Simulation summary

O$_{4}$SnZr in Cmmm, #65 (biaxially strained by -3% in the (010) plane) was studied in r²SCAN+rVV10 (remark: without LO-TO splitting), where its ω$_{max}$(Γ) equals 850 cm-1.

RuNiSi4 in P4/mmm was studied in PET-OMat-S (machine-learned potential) (remark: without LO-TO splitting), where its ω$_{max}$(Γ) equals 372 cm-1.

Within MACE-MPA-0 (machine-learned potential), B2 IrAl in Pm-3m (remark: without LO-TO splitting) is found to have an ω$_{max}$(Γ) of 256 cm-1.

Within PET-OMat-S (machine-learned potential), GeIr$_{2}$Si in P2$_{1}$, #4 (remark: without LO-TO splitting) is found to have an ω$_{max}$(Γ) of 307 cm-1.

Within rev-vdW-DF2, cubic O$_{3}$SrZr in Pm$\bar{3}$m, #221 (remark: without LO-TO splitting) is found to have an ω$_{max}$(Γ) of 539 cm-1.

Within rigid-ion Morse (force field), Ba$_{2}$O$_{9}$SrTi$_{3}$ in Amm2, #38 (remark: doubtful; without LO-TO splitting) is found to have an ω$_{max}$(Γ) of 695 cm-1.

CdHgS$_{3}$Zn in P3m1, #156 (biaxially strained by -3.6% in the (0001) plane) was studied in SevenNet-0 (machine-learned potential) (remark: without LO-TO splitting), where its ω$_{max}$(Γ) equals 311 cm-1.

Within PBE+D3(BJ), LiSbBr4 in R-3m (remark: without LO-TO splitting) is found to have an ω$_{max}$(Γ) of 233 cm-1.

Within PBEsol, zinc-blende SiGe in F-43m (+3.6% biaxial strain in the (110) plane, other dimensions held) (remark: without LO-TO splitting) is found to have an ω$_{max}$(Γ) of 386 cm-1. In experiments on Si0.5Ge0.5 (diamond-type random alloy, Fd-3m), the highest zone-centre phonon is 490 cm⁻¹ (film, 300 K, Raman scattering).

Within vdW-DF-cx, CdI2-type PtSe$_{2}$ (biaxially strained by +2% in the (0001) plane) (remark: without LO-TO splitting) is found to have an ω$_{max}$(Γ) of 212 cm-1.

Al$_{2}$As$_{3}$Ga in P3m1, #156 was studied in PET-MAD-S 1.6+D3(BJ) (machine-learned potential) (remark: without LO-TO splitting), where its ω$_{max}$(Γ) equals 384 cm-1.

Within r2SCAN, NiAs-type AlAs (remark: without LO-TO splitting) is found to have an ω$_{max}$(Γ) of 406 cm-1. Experiment gives AlAs (zinc blende, F-43m) a highest zone-centre phonon of 363 cm⁻¹ (Raman).

Within SevenNet-0 (machine-learned potential), O$_{6}$PbSrZr$_{2}$ in R3m, #160 (remark: without LO-TO splitting) is found to have an ω$_{max}$(Γ) of 788 cm-1.

GeMgN$_{2}$ in R3m, #160 was studied in PBEsol (remark: without LO-TO splitting), where its ω$_{max}$(Γ) equals 820 cm-1.

Within r2SCAN, Y2ZnSe4 in Fd-3m (remark: without LO-TO splitting) is found to have an ω$_{max}$(Γ) of 241 cm-1.

Within PBEsol, fcc H$_{2}$Nb (remark: without LO-TO splitting) is found to have an ω$_{max}$(Γ) of 1307 cm-1.